DFT results

Calculations on tetragonal spinel CoMn2O4 with HSE06 yield a volume of 10.8 Å³/atom. With HSE06, we obtain for Ag2 Te3 Zr1 (C2/m) a volume of 28.6 Å³/atom. Calculations on BaAg3In3 (Pmmn) with r²SCAN+rVV10 yield a volume of 24.2 Å³/atom. With r²SCAN+rVV10, we obtain for Ba5Sb2O2 (P4/mmm) a volume of 33.1 Å³/atom. Calculations on Al1 Mn1 Th1 (Imma) with r²SCAN yield a volume of 20.9 Å³/atom. Calculations on Ta1 W3 (Immm) with r²SCAN yield a volume of 16.3 Å³/atom. With r²SCAN, we obtain for ordered PdSe0.5S0.5 (P4_2) a volume of 18.8 Å³/atom. With r²SCAN+rVV10, we obtain for LaCrSe3 (Pnma) a volume of 22.4 Å³/atom. With r²SCAN, we obtain for Ga2 Ir2 Y1 (P4/nmm) a volume of 17.9 Å³/atom. With r²SCANh, we obtain for As4 Be1 Ge2 Hg1 (I-4) a volume of 22.2 Å³/atom. With r²SCAN+rVV10, we obtain for Ca1 Ga2 P2 (P6_3/mmc) a volume of 20.7 Å³/atom. Calculations on O12 Sr3 Ti5 (Ia-3d) with r²SCAN+U yield a volume of 13.4 Å³/atom. With r²SCAN+rVV10, we obtain for Ba1 Ge1 O6 Te1 (P-6c2) a volume of 14.5 Å³/atom. Calculations on antifluorite K2O (Fm-3m) with r²SCAN yield a volume of 21.5 Å³/atom. Experimentally, it has a volume of 22.22 Å³/atom (diffraction). Calculations on Cr2 Ru1 (I4/mmm) with PBEsol yield a volume of 12.0 Å³/atom. With r²SCAN, we obtain for Ba1 O14 Ta8 (Pbam) a volume of 12.4 Å³/atom.